Ga3FeHf2 in P6_3/mmc | r2SCAN meta-GGA | magnitude of the Fe spin magnetic moment with spin-orbit coupling 2.48 Bohr magnetons
C5H12MnN2O9 in P-1 | r²SCAN+U+rVV10 | calculated volume deformation potential of the minimum direct band gap 3.71 eV | relative change in magnetic moment per unit volumetric strain, (dM/M)/(dV/V) 0.00 | bulk modulus (K) 19.5 GPa
Ca2Pd3Bi in R-3m | r2SCAN meta-GGA | absolute value of the nuclear quadrupole coupling constant of palladium 125 MHz | highest-frequency Pd NQR line 37.4 MHz | electric field gradient (EFG) Vzz at bismuth nuclei 20.5 ×10²¹ V/m² | quadrupole asymmetry parameter for bismuth 0.00 | absolute value of the nuclear quadrupole coupling constant of bismuth 209 MHz | highest-frequency Bi NQR line 34.8 MHz
AgPd6Sb in P4/mmm | r2SCAN meta-GGA | Pd-4d N(EF) per eV per Pd atom 0.72 | Ag-4d N(EF) per eV per Ag atom 0.13 | Sb-5s N(EF) per eV per Sb atom 0.15 | Sb-5p N(EF) per eV per Sb atom 0.24
AlCoMnTa in F-43m | r2SCAN meta-GGA | formation energy per atom -0.31 eV/atom
AuSc2YC in P4/mmm | r2SCAN meta-GGA | density of states at the Fermi energy including spin-orbit interaction 0.58 per eV per atom
YSc3Mg3 in P63/m | r2SCAN meta-GGA | maximum spin moment within an atomic sphere 0.41 Bohr magnetons
MnNi2Cu in I-4m2 | r2SCAN meta-GGA | absolute value of the nuclear quadrupole coupling constant of copper 3.02 MHz | highest-frequency Cu NQR line 1.54 MHz
Ti2ZrBa3O9 in P-3m1 | r2SCAN meta-GGA | band gap pressure coefficient 16.5 meV/GPa | calculated derivative of the band gap with respect to ln V -2.87 eV | calculated volume deformation potential of the minimum direct band gap -2.10 eV | bulk modulus (K) 174 GPa
C12H11Cl2HgNO3 in P-1 | r²SCAN+rVV10 | formation energy per atom -0.28 eV/atom
KFeSe2O8 in R-3 | HSE06 hybrid DFT | largest magnitude of the magnetisation integrated over one Fe-centred atomic sphere 4.10 Bohr magnetons
Na6Si2S7 in C2/c | r2SCAN meta-GGA | electron effective mass m* 0.37 m₀
HfAg2RbF8 in C2/m | r2SCAN meta-GGA | magnetization M 0.08 Bohr magnetons per atom
ZrBiSbO6 in P-31c | r2SCAN meta-GGA | elastic stiffness constant C11 272 GPa | elastic stiffness constant C12 132 GPa | elastic stiffness constant C13 98.2 GPa | elastic stiffness constant C33 151 GPa | elastic stiffness constant C44 70.2 GPa | elastic stiffness constant C15 17.6 GPa
U2YK3Se6 in C2/m | r²SCAN+rVV10 | formation energy per atom -1.77 eV/atom
MnLiKBr4 in P2_1/m | r²SCAN+U+rVV10 | electron DOS effective mass 0.55 m₀ | electron effective density of states (Nc) at 300 K 1e+19 cm^-3 | E(next same-spin CB) − E(lowest CB) 0.14 eV | hole effective mass mp* 1.7 m₀ | density-of-states mass md* for holes 4.4 m₀ | VB effective density of states at 300 K 2.3e+20 cm^-3
Pt4Ni4V3 in Immm | r2SCAN meta-GGA | net spin magnetisation including spin-orbit coupling 1.36 μB per formula unit
CuY2As2 in P6_3/mmc | r2SCAN meta-GGA | average partial charge on yttrium by Bader partitioning 1.74 e | average partial charge on copper by Bader partitioning -0.26 e | average partial charge on arsenic by Bader partitioning -1.61 e
Ga4Zn3 in R-3 | r2SCAN meta-GGA | formation energy per atom 0.15 eV/atom
GaNiNb4 in P4/mcc | r2SCAN meta-GGA | R(450 nm) 52 % | R(550 nm) 57 % | R(633 nm) 61 % | R(650 nm) 62 %
ZrMg in P4/nmm | r2SCAN meta-GGA | resistivity × MFP, worst axis 25.3 ×10⁻¹⁶ Ω m²
K2Ac2NpS6 in C2/m | r²SCAN+rVV10 | electron effective mass m* 8.70 m₀
IrMg3Sc3Ge2 in P-62m | r2SCAN meta-GGA | imaginary dielectric function ε2 (interband only) at 3 eV 15 | imaginary dielectric function ε2 (interband only) at 5 eV 7.3
CaYPd5Si2 in P4/mmm | r2SCAN meta-GGA | bulk modulus B0 121 GPa
Mg2Ni2RuZn5 in P4/mbm | r2SCAN meta-GGA | free-carrier plasma frequency 4.04 eV | rms Fermi velocity ⟨v_F²⟩^(1/2) 5.66 ×10⁵ m/s | ρλ 18.0 ×10⁻¹⁶ Ω m² | ħω_p,min 3.02 eV | largest principal value of ωp 5.53 eV | product of resistivity and electron mean free path along the most favourable axis 9.96 ×10⁻¹⁶ Ω m²
Pt4TiHf2Sb4 in I-42m | r2SCAN meta-GGA | energy offset between the first and second valence bands 0.19 eV
C2H12F6N2Si in Pnnm | r²SCAN+rVV10 | elastic stiffness constant C44 4.5 GPa | elastic stiffness constant C55 2.4 GPa | elastic stiffness constant C66 8.0 GPa
CsScCrCl6 in C2 | r²SCAN+U+rVV10 | formation energy relative to the convex hull 42 meV atom⁻¹ | crystallographic density Dx 2.61 g/cm3
SnPtCuS4 in Imma | r2SCAN meta-GGA | unscreened free-carrier plasma energy ħω_p 2.91 eV | minimum Drude plasma frequency over polarization directions 2.48 eV | lowest-energy plasmon 1.18 eV | width of the transparent region above the plasmon frequency 0.00 eV | fraction of incident sunlight absorbed by an opaque specimen 64 % | luminous transmittance T_lum for a 10 nm thin film 40 %
lanthanum(III) fluoride in Pnma | r2SCAN meta-GGA | electric field gradient (EFG) Vzz at lanthanum nuclei 11.1 ×10²¹ V/m² | quadrupole asymmetry parameter for lanthanum 0.41 | absolute value of the nuclear quadrupole coupling constant of lanthanum 55.1 MHz | highest-frequency La NQR line 11.6 MHz [observed: LaF3 (P-3c1): field gradient asymmetry 0.82 (for La, by nuclear magnetic resonance, on a powder), quadrupole coupling 15.9 MHz (for La, for ¹³⁹La, by nuclear magnetic resonance, on a powder)]
Au4Cu2Ca in I4/mmm | r2SCAN meta-GGA | average Bader volume per Ca atom 12.5 Å^3 | average Bader volume per Cu atom 12.5 Å^3 | average Bader volume per Au atom 21.5 Å^3
BiFrCl14 in P1 | r²SCAN+rVV10 | density-of-states mass md* for holes 7.4 m₀ | VB effective density of states at 300 K 5e+20 cm^-3 | energy offset between the first and second valence bands 0.03 eV